10H-zinc sulfide | Stillinger-Weber (force field) | volume: 19.7 Å³ per atom [observed: volume 19.76 Å³/atom (10-layer polytype, diffraction)]
Ge3SSeTe [P3m1] | DFT (LDA) | hole mass (harmonic mean over directions): 0.434 m_e